Computed values

In experiments on Zn (P63/mmc), the volume is 15.21 Å³/atom (diffraction). With PBEsol, we obtain for hcp Zn a mean atomic volume of 14 Å³ per atom.

With PBE, we obtain for AuSbSn2O6 (Pmm2) an a of 4.006 Å, a b lattice parameter of 8.498 Å, a c lattice constant of 4.102 Å, a volumetric mass density of 7.755 g/cc and a mean NN distance of 2.111 Å.